Computed values

DFT (r2SCAN) gives CaZnGa3 in #119 a lattice constant a of 4.180 angstrom and a length of lattice vector c of 10.91 angstrom.
DFT (PBEsol) predicts that a S_Cl center in LiAg3Cl4 in #121 (12.5% S doping) has a lattice constant a of 5.624 angstrom, a length of lattice vector c of 11.52 angstrom, a doped-site bond distance d_avg, averaged over the 4 nearest neighbours of 2.364 angstrom and a relative change in volume per atom of -5.380 %.
hybrid DFT (HSE06) predicts that Ba2Al8SeS13 in #1 has a lattice constant a of 5.944 angstrom, a b of 6.264 angstrom and a length of lattice vector c of 15.02 angstrom.
r²SCAN+D3(BJ) gives ordered Hf0.2Ti0.8Te2 in #164 a lattice constant a of 3.825 angstrom and a length of lattice vector c of 32.81 angstrom.
DFT (PBEsol) predicts that Pu2Ir in P31m has a lattice constant a of 7.477 angstrom and a length of lattice vector c of 4.120 angstrom.
DFT (r2SCAN) gives TiHg2Cd in #123 a lattice constant a of 4.402 angstrom and a length of lattice vector c of 4.151 angstrom.
r²SCAN+D3(BJ) predicts that HfTiSSe3 in #156 has a lattice constant a of 3.622 angstrom and a length of lattice vector c of 24.09 angstrom.
DFT (r2SCAN) gives a Na_Ca center in CaFePN in #129 (sublattice concentration 1/8) a lattice constant a of 3.638 angstrom, a length of lattice vector c of 8.052 angstrom, a doped-site bond distance d_avg, averaged over the 5 nearest neighbours of 2.584 angstrom and a relative change in volume per atom of 0.018 %.
DFT (r2SCAN) gives TaNbC2 in P-6m2 a lattice constant a of 3.697 angstrom and a length of lattice vector c of 4.426 angstrom.
DFT (PBEsol) gives NiCu8 in I4/mmm a lattice constant a of 7.521 angstrom and a length of lattice vector c of 3.556 angstrom.
DFT (r2SCAN) predicts that BaTi2AlO6 in Cm has a lattice constant a of 9.138 angstrom, a b of 5.620 angstrom and a length of lattice vector c of 5.305 angstrom.
DFT (r2SCAN) predicts that a P_S center (site 5 of 6) in Cd2ZnS3 in #8 (sublattice concentration 1/18) has a lattice constant a of 15.07 angstrom, a b of 4.036 angstrom, a length of lattice vector c of 9.573 angstrom, a doped-site bond distance d_avg, averaged over the 4 nearest neighbours of 2.414 angstrom and a relative change in volume per atom of 0.106 %.
DFT (r2SCAN) gives a Pb_Cu center in YCuW2O8 in #13 (sublattice concentration 1/4) a lattice constant a of 5.088 angstrom, a b of 5.863 angstrom, a length of lattice vector c of 10.97 angstrom, a doped-site bond distance d_avg, averaged over the 4 nearest neighbours of 2.405 angstrom and a relative change in volume per atom of 2.176 %.
DFT (PBEsol) gives an Al_Co center in La5Co2Te in #69 (sublattice concentration 1/8) a lattice constant a of 11.13 angstrom, a b of 11.23 angstrom, a length of lattice vector c of 13.74 angstrom, a doped-site bond distance d_avg, averaged over the 9 nearest neighbours of 3.128 angstrom and a relative change in volume per atom of 2.371 %.
DFT (r2SCAN) gives Si substituting for Al in Sc9ZrAl2 in P4/mmm (1 in 4) a lattice constant a of 4.439 angstrom, a length of lattice vector c of 13.58 angstrom, a doped-site bond distance d_avg, averaged over the 12 nearest neighbours of 3.115 angstrom and a relative change in volume per atom of -1.347 %.
DFT (r2SCAN) gives a Ni_Pt center (site 1 of 2) in La3IrPt2 in #12 (sublattice concentration 1/12) a lattice constant a of 13.85 angstrom, a b of 4.596 angstrom, a length of lattice vector c of 9.792 angstrom, a doped-site bond distance d_avg, averaged over the 8 nearest neighbours of 2.927 angstrom and a relative change in volume per atom of -0.531 %.
DFT (r2SCAN) predicts that a Cd_Al center (site 2 of 2) in NbPt12Al3 in #123 (sublattice concentration 1/6) has a lattice constant a of 3.933 angstrom, a length of lattice vector c of 15.65 angstrom, a doped-site bond distance d_avg, averaged over the 12 nearest neighbours of 2.819 angstrom and a relative change in volume per atom of 1.043 %.
DFT (r2SCAN) predicts that a Si_As center in rock salt indium arsenide (6.25% Si doping) has a lattice constant a of 5.682 angstrom and a relative change in volume per atom of 0.005 %.
DFT (r2SCAN) gives Sc4SbS2 in #11 a lattice constant a of 3.813 angstrom, a b of 12.37 angstrom and a length of lattice vector c of 6.351 angstrom.
DFT (r2SCAN) predicts that ScZr6N8 in #225 has a lattice constant a of 9.078 angstrom.
DFT (r2SCAN) predicts that Nb substituting for Ta in ScTaRuFe in F-43m (1 in 8) has a lattice constant a of 6.235 angstrom, a doped-site bond distance d_avg, averaged over the 8 nearest neighbours of 2.705 angstrom and a relative change in volume per atom of 0.042 %.
DFT (r2SCAN) predicts that a substitutional vanadium impurity at the Cr site in C15 TiCr2 (sublattice concentration 1/16) has a lattice constant a of 6.838 angstrom, a doped-site bond distance d_avg, averaged over the 6 nearest neighbours of 2.444 angstrom and a relative change in volume per atom of 0.661 %.
DFT (r2SCAN) predicts that YPd3Se4 in #223 has a lattice constant a of 6.992 angstrom.
DFT (r2SCAN) predicts that Ta2WCN2 in #1 has a lattice constant a of 2.885 angstrom, a b of 5.164 angstrom and a length of lattice vector c of 5.228 angstrom.
r²SCAN+D3(BJ) predicts that As substituting for Se in 2H-NbSe2 in P63/mmc (1 in 16) has a lattice constant a of 3.467 angstrom, a length of lattice vector c of 12.76 angstrom, a doped-site bond distance d_avg, averaged over the 3 nearest neighbours of 2.558 angstrom and a relative change in volume per atom of -0.687 %.
r²SCAN+rVV10 gives a Fe_Mo center (site 2 of 2) in ZrWMo2S8 in #156 (sublattice concentration 1/8) a lattice constant a of 3.268 angstrom, a length of lattice vector c of 24.75 angstrom, a doped-site bond distance d_avg, averaged over the 6 nearest neighbours of 2.385 angstrom and a relative change in volume per atom of 0.016 %.
hybrid DFT (HSE06) gives NaHf2VF11 in #12 a lattice constant a of 9.178 angstrom, a b of 6.795 angstrom and a length of lattice vector c of 7.775 angstrom.
DFT (PBEsol) predicts that Ca4Pd2N in #139 has a lattice constant a of 4.673 angstrom, a length of lattice vector c of 14.57 angstrom, a ρ of 4.043 g cm⁻³, an average nearest-neighbor distance of 2.516 angstrom and a minimum interatomic distance of 2.336 angstrom.
DFT (r2SCAN) gives calcium sulfate in #88 a lattice constant a of 4.855 angstrom and a length of lattice vector c of 11.60 angstrom.
DFT (r2SCAN) gives Ba2Sr2Ca3 in #2 a lattice constant a of 4.071 angstrom, a b of 10.14 angstrom, a length of lattice vector c of 10.31 angstrom, a ρ of 2.597 g cm⁻³, an average nearest-neighbor distance of 3.990 angstrom and a minimum interatomic distance of 3.969 angstrom.
DFT (r2SCAN) predicts that eta-carbide-type Ti4Ni2O has a lattice constant a of 11.28 angstrom. Experimentally, it has a = 11.328 Å (X-ray and neutron powder diffraction).
DFT (r2SCAN) gives Ga2NAs in #6 a lattice constant a of 6.260 angstrom, a b of 3.585 angstrom and a length of lattice vector c of 8.863 angstrom.